crystal  symmetry  case  lab value  method  remark  result
Mn3CoSi  P213  (001) slab, d_slab = 9.0 Å  -  GGA-PBEsol  doubtful  largest spin moment on one atom 3.276 μB
Mg5NiO6  C2/m  -  -  optPBE-vdW  -  largest spin moment on one atom 1.537 μB
Rb5Co2O4  P-1  -  -  r²SCAN+rVV10  -  largest spin moment on one atom 2.345 μB
U4Si2Ge2O15N  P1  -  -  PBEsol+SOC  doubtful: the moment doesn't fit the electron count, so bands are partly filled on this k-mesh  largest spin moment on one atom 1.505 μB; largest orbital moment on one atom, in size 2.095 μB
FeCuO3  R-3  (0001) slab, d_slab = 18.2 Å  -  r²SCAN  not the ground state  largest spin moment on one atom 1.996 μB
CoC4N2H4Cl2  -  two-dimensional crystal  -  GGA-PBEsol  -  largest spin moment on one atom 0.861 μB
cobalt(II) pyroarsenate  P1  -  -  r²SCAN  not the ground state  largest spin moment on one atom 2.703 μB
Hf4Se  -  (100) slab, t ≈ 8 Å, outermost Hf atoms replaced with Ti  -  GGA-PBEsol  doubtful  largest spin moment on one atom 0.888 μB
Ba2ZrCrO6  I4/mmm  -  -  HSE  -  largest spin moment on one atom 1.821 μB
YAB (YAl3B4O12)  -  Ge_B (site 1 of 2), substituted fraction x = 1/8  -  HSE  doubtful: differences from other cells or methods may come from unequal k-meshes, smearings or other settings  largest spin moment on one atom 0.141 μB
Nd2Pt2O7  Fd-3m  -  -  r²SCAN-L  -  largest spin moment on one atom 2.776 μB
chromium phosphorus tetrasulfide  C2/m  -  ordered moment = 2.8 μB (for Cr, give or take 0.1, at 3 K, by neutron diffraction, on a powder)  SCAN+rVV10  -  largest spin moment on one atom 2.915 μB
Zr3FeN  Cmcm  Co_Fe, substituted fraction x = 1/6  -  GGA-PBEsol  doubtful  largest spin moment on one atom 0.229 μB
Eu2PI  R-3m  (11-20) surface, 8.5 Å film  -  HISS  -  largest spin moment on one atom 6.937 μB
MoInO4  P21/c  -  -  TASK  -  largest spin moment on one atom 1.009 μB
Mn2GeBr6  C2/m  -  -  TASK  -  largest spin moment on one atom 4.622 μB
LiNbO3-type magnesium titanium trioxide  R3c  W_Mg, substituted fraction x = 1/8  -  r²SCAN+D3(BJ)-ATM  doubtful: the result may have an error that comes from the set-up or the analysis  largest spin moment on one atom 0.996 μB
Ba3Fe2SnO9  P-3m1  -  -  rSCAN  -  largest spin moment on one atom 3.459 μB
Co2FeNi  Pmm2  -  -  GGA-PBEsol  -  largest spin moment on one atom 2.406 μB; magnetocrystalline anisotropy (positive for an easy axis) -0.050 meV/atom; magnetocrystalline anisotropy per volume (positive for an easy axis) -0.768 MJ/m³; orbital moment of the most magnetic element 0.049 μB
Sc2RuCo  P4/mmm  (110) slab, d_slab = 4.4 Å  -  HISS  doubtful: the cells may be in different spin or electronic states, so their differences needn't come from the stated change  largest spin moment on one atom 1.946 μB
gadolinium tritelluride  Cmcm  two-dimensional crystal, 2-layer  -  HSE06+D3(BJ)  -  largest spin moment on one atom 7.096 μB
Co2PdAu5Ni6  C2  -  -  HSE  -  largest spin moment on one atom 2.324 μB
Li3CeSb2  P-3m1  -  -  r²SCAN+SOC  doubtful: the moment doesn't fit the electron count, so bands are partly filled on this k-mesh  largest spin moment on one atom 0.943 μB; largest orbital moment on one atom, in size 0.452 μB
Y2Fe3Si  P63/mmc  (10-10) slab, d_slab = 8.8 Å  -  r²SCAN  doubtful: the result may have an error that comes from the set-up or the analysis  largest spin moment on one atom 2.856 μB